First-principles data

- CuAlGeSe$_4$ (I-4): DFT-r2SCAN aa component of the lattice thermal conductivity tensor at 300 K (BTE with r2SCAN force constants) 6.70 W/(m K), lattice thermal conductivity along the b axis at 300 K (BTE, r2SCAN) 6.70 W/(m K), κ$_{ph}$ ∥ c (300 K, BTE, r2SCAN) 7.49 W/(m K), Λ$_{50}$ at 300 K (phonon BTE, r2SCAN) 123.9 nm, directionally averaged lattice thermal conductivity κ$_l$ at 300 K for a monoisotopic composition (Peierls–Boltzmann equation, r2SCAN) 7.10 W/(m K), four-phonon scattering rate of heat-carrying phonons normalized to their total rate at 300 K (Boltzmann equation, r2SCAN functional) 9.2 %
- SrZr$_4$(AsO$_4$)$_6$ (R-3): DFT-r2SCAN aa component of the lattice thermal conductivity tensor at 300 K (BTE with r2SCAN force constants) 0.95 W/(m K), lattice thermal conductivity along the b axis at 300 K (BTE, r2SCAN) 0.95 W/(m K), κ$_{ph}$ ∥ c (300 K, BTE, r2SCAN) 0.89 W/(m K), Λ$_{50}$ at 300 K (phonon BTE, r2SCAN) 1.1 nm, directionally averaged lattice thermal conductivity κ$_l$ at 300 K for a monoisotopic composition (Peierls–Boltzmann equation, r2SCAN) 0.93 W/(m K), four-phonon scattering rate of heat-carrying phonons normalized to their total rate at 300 K (Boltzmann equation, r2SCAN functional) 28.8 %
- Al$_{11}$O$_{15}$N (P1): DFT-r2SCAN aa component of the lattice thermal conductivity tensor at 300 K (BTE with r2SCAN force constants) 29.30 W/(m K), lattice thermal conductivity along the b axis at 300 K (BTE, r2SCAN) 29.17 W/(m K), κ$_{ph}$ ∥ c (300 K, BTE, r2SCAN) 27.03 W/(m K), Λ$_{50}$ at 300 K (phonon BTE, r2SCAN) 138.0 nm, directionally averaged lattice thermal conductivity κ$_l$ at 300 K for a monoisotopic composition (Peierls–Boltzmann equation, r2SCAN) 28.49 W/(m K), four-phonon scattering rate of heat-carrying phonons normalized to their total rate at 300 K (Boltzmann equation, r2SCAN functional) 2.2 %
- LiMgAlH6 (P321): DFT-r2SCAN aa component of the lattice thermal conductivity tensor at 300 K (BTE with r2SCAN force constants) 10.07 W/(m K), lattice thermal conductivity along the b axis at 300 K (BTE, r2SCAN) 10.07 W/(m K), κ$_{ph}$ ∥ c (300 K, BTE, r2SCAN) 11.87 W/(m K), Λ$_{50}$ at 300 K (phonon BTE, r2SCAN) 55.6 nm, directionally averaged lattice thermal conductivity κ$_l$ at 300 K for a monoisotopic composition (Peierls–Boltzmann equation, r2SCAN) 11.06 W/(m K), four-phonon scattering rate of heat-carrying phonons normalized to their total rate at 300 K (Boltzmann equation, r2SCAN functional) 5.0 %
- Cu2Ta4O11 (C2/c): DFT-r2SCAN aa component of the lattice thermal conductivity tensor at 300 K (BTE with r2SCAN force constants) 1.22 W/(m K), lattice thermal conductivity along the b axis at 300 K (BTE, r2SCAN) 1.24 W/(m K), κ$_{ph}$ ∥ c (300 K, BTE, r2SCAN) 1.99 W/(m K), Λ$_{50}$ at 300 K (phonon BTE, r2SCAN) 2.2 nm, directionally averaged lattice thermal conductivity κ$_l$ at 300 K for a monoisotopic composition (Peierls–Boltzmann equation, r2SCAN) 1.52 W/(m K), four-phonon scattering rate of heat-carrying phonons normalized to their total rate at 300 K (Boltzmann equation, r2SCAN functional) 22.5 %
- AgZn$_2$InTe$_4$ (I-42m): DFT-r2SCAN aa component of the lattice thermal conductivity tensor at 300 K (BTE with r2SCAN force constants) 3.87 W/(m K), lattice thermal conductivity along the b axis at 300 K (BTE, r2SCAN) 3.87 W/(m K), κ$_{ph}$ ∥ c (300 K, BTE, r2SCAN) 3.63 W/(m K), Λ$_{50}$ at 300 K (phonon BTE, r2SCAN) 108.9 nm, directionally averaged lattice thermal conductivity κ$_l$ at 300 K for a monoisotopic composition (Peierls–Boltzmann equation, r2SCAN) 3.82 W/(m K), four-phonon contribution to the total scattering rate of heat-carrying phonons at 300 K (r2SCAN) 21.2 %
- SiS2 (P21/c): r2SCAN+D4 aa component of the lattice thermal conductivity tensor at 300 K (BTE with r2SCAN force constants) 1.42 W/(m K), lattice thermal conductivity along the b axis at 300 K (BTE, r2SCAN) 4.78 W/(m K), κ$_{ph}$ ∥ c (300 K, BTE, r2SCAN) 7.97 W/(m K), four-phonon scattering rate of heat-carrying phonons normalized to their total rate at 300 K (Boltzmann equation, r2SCAN functional) 11.0 %, Λ$_{50}$ at 300 K (phonon BTE, r2SCAN) 20.8 nm, directionally averaged lattice thermal conductivity κ$_l$ at 300 K for a monoisotopic composition (Peierls–Boltzmann equation, r2SCAN) 4.69 W/(m K)
- layered lithium niobite: DFT-r2SCAN aa component of the lattice thermal conductivity tensor at 300 K (BTE with r2SCAN force constants) 27.82 W/(m K), lattice thermal conductivity along the b axis at 300 K (BTE, r2SCAN) 27.82 W/(m K), κ$_{ph}$ ∥ c (300 K, BTE, r2SCAN) 5.34 W/(m K), Λ$_{50}$ at 300 K (phonon BTE, r2SCAN) 21.5 nm, directionally averaged lattice thermal conductivity κ$_l$ at 300 K for a monoisotopic composition (Peierls–Boltzmann equation, r2SCAN) 20.63 W/(m K), four-phonon scattering rate of heat-carrying phonons normalized to their total rate at 300 K (Boltzmann equation, r2SCAN functional) 14.8 %
- BaIn$_2$Te$_2$S$_2$ (Cccm): DFT-r2SCAN aa component of the lattice thermal conductivity tensor at 300 K (BTE with r2SCAN force constants) 1.84 W/(m K), lattice thermal conductivity along the b axis at 300 K (BTE, r2SCAN) 0.84 W/(m K), κ$_{ph}$ ∥ c (300 K, BTE, r2SCAN) 0.73 W/(m K), Λ$_{50}$ at 300 K (phonon BTE, r2SCAN) 14.9 nm, directionally averaged lattice thermal conductivity κ$_l$ at 300 K for a monoisotopic composition (Peierls–Boltzmann equation, r2SCAN) 1.14 W/(m K), four-phonon scattering rate of heat-carrying phonons normalized to their total rate at 300 K (Boltzmann equation, r2SCAN functional) 13.3 %
- MgHg3S4 (P-43m): DFT-r2SCAN aa component of the lattice thermal conductivity tensor at 300 K (BTE with r2SCAN force constants) 0.63 W/(m K), lattice thermal conductivity along the b axis at 300 K (BTE, r2SCAN) 0.63 W/(m K), κ$_{ph}$ ∥ c (300 K, BTE, r2SCAN) 0.63 W/(m K), Λ$_{50}$ at 300 K (phonon BTE, r2SCAN) 14.7 nm, directionally averaged lattice thermal conductivity κ$_l$ at 300 K for a monoisotopic composition (Peierls–Boltzmann equation, r2SCAN) 0.64 W/(m K), four-phonon scattering rate of heat-carrying phonons normalized to their total rate at 300 K (Boltzmann equation, r2SCAN functional) 47.7 %
- TlLaSe$_2$ (R-3m): DFT-r2SCAN aa component of the lattice thermal conductivity tensor at 300 K (BTE with r2SCAN force constants) 1.26 W/(m K), lattice thermal conductivity along the b axis at 300 K (BTE, r2SCAN) 1.26 W/(m K), κ$_{ph}$ ∥ c (300 K, BTE, r2SCAN) 0.78 W/(m K), Λ$_{50}$ at 300 K (phonon BTE, r2SCAN) 4.7 nm, directionally averaged lattice thermal conductivity κ$_l$ at 300 K for a monoisotopic composition (Peierls–Boltzmann equation, r2SCAN) 1.11 W/(m K), four-phonon scattering rate of heat-carrying phonons normalized to their total rate at 300 K (Boltzmann equation, r2SCAN functional) 22.7 %
- AgCuZnGeTe$_4$ (I-4): DFT-r2SCAN (remark: without scattering by electrons) aa component of the lattice thermal conductivity tensor at 300 K (BTE with r2SCAN force constants) 3.52 W/(m K), lattice thermal conductivity along the b axis at 300 K (BTE, r2SCAN) 3.52 W/(m K), κ$_{ph}$ ∥ c (300 K, BTE, r2SCAN) 2.84 W/(m K), directionally averaged lattice thermal conductivity κ$_l$ at 300 K for a monoisotopic composition (Peierls–Boltzmann equation, r2SCAN) 3.34 W/(m K), phonon thermal conductivity κ$_{ph}$ in the direction where it is highest, from the Boltzmann equation with r2SCAN at 300 K 3.52 W/(m K)
- Lu$_2$ZnSe$_4$ (Fd-3m): DFT-r2SCAN aa component of the lattice thermal conductivity tensor at 300 K (BTE with r2SCAN force constants) 4.19 W/(m K), lattice thermal conductivity along the b axis at 300 K (BTE, r2SCAN) 4.19 W/(m K), κ$_{ph}$ ∥ c (300 K, BTE, r2SCAN) 4.19 W/(m K), Λ$_{50}$ at 300 K (phonon BTE, r2SCAN) 114.4 nm, directionally averaged lattice thermal conductivity κ$_l$ at 300 K for a monoisotopic composition (Peierls–Boltzmann equation, r2SCAN) 4.23 W/(m K), four-phonon scattering rate of heat-carrying phonons normalized to their total rate at 300 K (Boltzmann equation, r2SCAN functional) 7.7 %
- Cs$_3$LaSb$_2$O$_6$ (P-3m1): r2SCAN+rVV10 aa component of the lattice thermal conductivity tensor at 300 K (BTE with r2SCAN force constants) 2.41 W/(m K), lattice thermal conductivity along the b axis at 300 K (BTE, r2SCAN) 2.41 W/(m K), κ$_{ph}$ ∥ c (300 K, BTE, r2SCAN) 1.20 W/(m K), Λ$_{50}$ at 300 K (phonon BTE, r2SCAN) 34.4 nm, directionally averaged lattice thermal conductivity κ$_l$ at 300 K for a monoisotopic composition (Peierls–Boltzmann equation, r2SCAN) 2.01 W/(m K), four-phonon scattering rate of heat-carrying phonons normalized to their total rate at 300 K (Boltzmann equation, r2SCAN functional) 10.3 %
- SrBi$_2$O$_4$ (C2/m): r2SCAN+rVV10 aa component of the lattice thermal conductivity tensor at 300 K (BTE with r2SCAN force constants) 0.91 W/(m K), lattice thermal conductivity along the b axis at 300 K (BTE, r2SCAN) 4.94 W/(m K), κ$_{ph}$ ∥ c (300 K, BTE, r2SCAN) 1.58 W/(m K), Λ$_{50}$ at 300 K (phonon BTE, r2SCAN) 12.6 nm, directionally averaged lattice thermal conductivity κ$_l$ at 300 K for a monoisotopic composition (Peierls–Boltzmann equation, r2SCAN) 2.48 W/(m K), four-phonon scattering rate of heat-carrying phonons normalized to their total rate at 300 K (Boltzmann equation, r2SCAN functional) 9.7 %
- Ce$_3$Pt$_3$Bi$_4$ (I-43d): DFT-r2SCAN (remark: without scattering by electrons or spins; metallic, and in good metals electrons carry most of the heat; the lattice part leaves out scattering by electrons, so may be too high) aa component of the lattice thermal conductivity tensor at 300 K (BTE with r2SCAN force constants) 1.06 W/(m K), lattice thermal conductivity along the b axis at 300 K (BTE, r2SCAN) 1.06 W/(m K), κ$_{ph}$ ∥ c (300 K, BTE, r2SCAN) 1.06 W/(m K), directionally averaged lattice thermal conductivity κ$_l$ at 300 K for a monoisotopic composition (Peierls–Boltzmann equation, r2SCAN) 1.14 W/(m K), phonon thermal conductivity κ$_{ph}$ in the direction where it is highest, from the Boltzmann equation with r2SCAN at 300 K 1.06 W/(m K)
- Sr$_5$MoN$_5$ (C2/m): r2SCAN+rVV10 aa component of the lattice thermal conductivity tensor at 300 K (BTE with r2SCAN force constants) 2.41 W/(m K), lattice thermal conductivity along the b axis at 300 K (BTE, r2SCAN) 2.61 W/(m K), κ$_{ph}$ ∥ c (300 K, BTE, r2SCAN) 1.48 W/(m K), Λ$_{50}$ at 300 K (phonon BTE, r2SCAN) 39.4 nm, directionally averaged lattice thermal conductivity κ$_l$ at 300 K for a monoisotopic composition (Peierls–Boltzmann equation, r2SCAN) 2.20 W/(m K), four-phonon scattering rate of heat-carrying phonons normalized to their total rate at 300 K (Boltzmann equation, r2SCAN functional) 7.0 %
- Mn3GaVSe8 (R3m): DFT-r2SCAN (remark: without scattering by electrons or spins; metallic, and in good metals electrons carry most of the heat; the lattice part leaves out scattering by electrons, so may be too high) aa component of the lattice thermal conductivity tensor at 300 K (BTE with r2SCAN force constants) 1.87 W/(m K), lattice thermal conductivity along the b axis at 300 K (BTE, r2SCAN) 1.87 W/(m K), κ$_{ph}$ ∥ c (300 K, BTE, r2SCAN) 1.83 W/(m K), directionally averaged lattice thermal conductivity κ$_l$ at 300 K for a monoisotopic composition (Peierls–Boltzmann equation, r2SCAN) 1.86 W/(m K), phonon thermal conductivity κ$_{ph}$ in the direction where it is highest, from the Boltzmann equation with r2SCAN at 300 K 1.87 W/(m K)
- Cs$_4$P$_2$Se$_9$ (C2/c): r2SCAN+rVV10 aa component of the lattice thermal conductivity tensor at 300 K (BTE with r2SCAN force constants) 0.38 W/(m K), lattice thermal conductivity along the b axis at 300 K (BTE, r2SCAN) 0.29 W/(m K), κ$_{ph}$ ∥ c (300 K, BTE, r2SCAN) 0.29 W/(m K), Λ$_{50}$ at 300 K (phonon BTE, r2SCAN) 5.0 nm, directionally averaged lattice thermal conductivity κ$_l$ at 300 K for a monoisotopic composition (Peierls–Boltzmann equation, r2SCAN) 0.32 W/(m K), four-phonon scattering rate of heat-carrying phonons normalized to their total rate at 300 K (Boltzmann equation, r2SCAN functional) 20.4 %
- Cu2CdSiSe4 (Pmn21): r2SCAN+rVV10 aa component of the lattice thermal conductivity tensor at 300 K (BTE with r2SCAN force constants) 3.01 W/(m K), lattice thermal conductivity along the b axis at 300 K (BTE, r2SCAN) 2.16 W/(m K), κ$_{ph}$ ∥ c (300 K, BTE, r2SCAN) 3.18 W/(m K), Λ$_{50}$ at 300 K (phonon BTE, r2SCAN) 131.0 nm, directionally averaged lattice thermal conductivity κ$_l$ at 300 K for a monoisotopic composition (Peierls–Boltzmann equation, r2SCAN) 2.81 W/(m K), four-phonon scattering rate of heat-carrying phonons normalized to their total rate at 300 K (Boltzmann equation, r2SCAN functional) 15.4 %
- wurtzite boron phosphide: DFT-r2SCAN aa component of the lattice thermal conductivity tensor at 300 K (BTE with r2SCAN force constants) 427.02 W/(m K), lattice thermal conductivity along the b axis at 300 K (BTE, r2SCAN) 427.02 W/(m K), κ$_{ph}$ ∥ c (300 K, BTE, r2SCAN) 347.39 W/(m K), Λ$_{50}$ at 300 K (phonon BTE, r2SCAN) 625.4 nm, directionally averaged lattice thermal conductivity κ$_l$ at 300 K for a monoisotopic composition (Peierls–Boltzmann equation, r2SCAN) 435.01 W/(m K), four-phonon scattering rate of heat-carrying phonons normalized to their total rate at 300 K (Boltzmann equation, r2SCAN functional) 1.9 % [experiment: BP (F-43m): thermal conductivity = 350 W/(m K) (300 K)]
- orthorhombic antiperovskite Sr$_3$SiO: DFT-r2SCAN aa component of the lattice thermal conductivity tensor at 300 K (BTE with r2SCAN force constants) 2.59 W/(m K), lattice thermal conductivity along the b axis at 300 K (BTE, r2SCAN) 2.72 W/(m K), κ$_{ph}$ ∥ c (300 K, BTE, r2SCAN) 2.74 W/(m K), Λ$_{50}$ at 300 K (phonon BTE, r2SCAN) 7.9 nm, directionally averaged lattice thermal conductivity κ$_l$ at 300 K for a monoisotopic composition (Peierls–Boltzmann equation, r2SCAN) 2.70 W/(m K), four-phonon scattering rate of heat-carrying phonons normalized to their total rate at 300 K (Boltzmann equation, r2SCAN functional) 12.5 %
- half-Heusler zirconium nickel tin: r2SCAN+rVV10 aa component of the lattice thermal conductivity tensor at 300 K (BTE with r2SCAN force constants) 18.44 W/(m K), lattice thermal conductivity along the b axis at 300 K (BTE, r2SCAN) 18.44 W/(m K), κ$_{ph}$ ∥ c (300 K, BTE, r2SCAN) 18.44 W/(m K), Λ$_{50}$ at 300 K (phonon BTE, r2SCAN) 48.4 nm, directionally averaged lattice thermal conductivity κ$_l$ at 300 K for a monoisotopic composition (Peierls–Boltzmann equation, r2SCAN) 20.54 W/(m K), relative weight of four-phonon processes in the scattering of heat-conducting phonons at 300 K from r2SCAN with van der Waals interactions 3.88 % [experiment: thermal conductivity = 8.8 W/(m K) (300 K), thermal conductivity = 18 W/(m K) (single crystal, 295 K, total conductivity)]
- Lu$_3$GaO$_6$ (R-3): DFT-r2SCAN aa component of the lattice thermal conductivity tensor at 300 K (BTE with r2SCAN force constants) 11.49 W/(m K), lattice thermal conductivity along the b axis at 300 K (BTE, r2SCAN) 11.49 W/(m K), κ$_{ph}$ ∥ c (300 K, BTE, r2SCAN) 9.72 W/(m K), Λ$_{50}$ at 300 K (phonon BTE, r2SCAN) 128.7 nm, directionally averaged lattice thermal conductivity κ$_l$ at 300 K for a monoisotopic composition (Peierls–Boltzmann equation, r2SCAN) 10.91 W/(m K), four-phonon scattering rate of heat-carrying phonons normalized to their total rate at 300 K (Boltzmann equation, r2SCAN functional) 2.7 %